Simulation summary

According to r2SCAN, In4NP2As (space group Pm) (-3% biaxial strain in the (100) plane, other dimensions held) has a computed Eg of 0.00 eV.
At the HSE06 level, K₄NiO₄ (space group C2/m) (FM state) shows a computed Eg of 1.41 eV.
At the RS-DDH level, C6H6INO (space group P21) (at 1.5 GPa) (remark: doubtful: the cell may not be fully relaxed) shows a computed Eg of 5.33 eV.
At the GW (G0W0@PBE) level, CuAu-ordered Ga₂PAs (space group P-4m2) (biaxial ε∥ = -2%, (001) plane) shows a computed Eg of 1.52 eV. Measurements on unstrained Ga2PAs (alloy, F-43m) find a band gap of 2.0 eV (300 K).
According to GW (G0W0@r2SCAN), sodium oxide (space group P4₂/mnm) has a computed Eg of 2.57 eV.
According to HSE06, PbSiO3 (space group Pm-3m) has a computed Eg of 2.83 eV.
At the SCAN level, Zn₂B₂SiO₇ (space group P-42₁m) shows a computed Eg of 4.10 eV.
According to M08-SO, KAlTe2 (space group P42/m) (+1.5% biaxial strain in the (001) plane) has a computed Eg of 4.30 eV.
According to r2SCAN+D4, C2N2S2Se (space group Pnma) (at 1.5 GPa) has a computed Eg of 2.23 eV.
According to LAK, TaPtSe4 (space group P-3m1) (P-3m1 order with 50% unlike pairs) has a computed Eg of 0.00 eV.
At the HSE06 level, Pb₅S₂Se₂Te (space group C2/m) ([010] axis strained uniaxially by -0.75%) shows a computed Eg of 0.82 eV.
According to optB86b-vdW, Ga₂Al₅P₄Bi₃ (space group R3m) has a computed Eg of 0.00 eV.
At the r2SCAN+rVV10 level, MgIr2O6 (space group Cmmm) shows a computed Eg of 0.00 eV.
At the PBEsol level, anti-CdCl2-type Cs2O (space group R-3m) shows a computed Eg of 0.93 eV. As measured, it has a band gap of 2.0 eV (n-type).
At the optPBE-vdW level, rhombohedral potassium niobate (sheared by +0.75% between the [11-20] and [1-100] axes) shows a computed Eg of 2.34 eV.
According to HSE06+D3, SbAsSe₄ (space group P-1) has a computed Eg of 1.60 eV.
According to HSE12, SrGeBr₆ (space group Fm-3m) has a computed Eg of 1.72 eV.
At the evGW0@r2SCAN level, AgCl3 (space group R-3m) shows a computed Eg of 2.53 eV.
According to PBEsol, Mn4Fe2PbAs (space group P-4m2) (remark: doubtful) has a computed Eg of 0.00 eV.
According to mBEEF, MoCu₃ (space group Pmmn) has a computed Eg of 0.00 eV.
According to HSEsol, InGa₂ (space group I4/mmm) (+3% uniaxial deformation along [100], cell otherwise fixed) has a computed Eg of 0.00 eV.
At the PBEsol level, LiScPb2O6 (space group R3) (on the lattice of LiTiPb2O6) shows a computed Eg of 1.18 eV.
At the LAK level, HfTaZr2Ge2 (space group P4mm) shows a computed Eg of 0.00 eV.
According to RS-DDH, SrTiV2O8 (space group P-3m1) (started as P-3m1) has a computed Eg of 4.26 eV.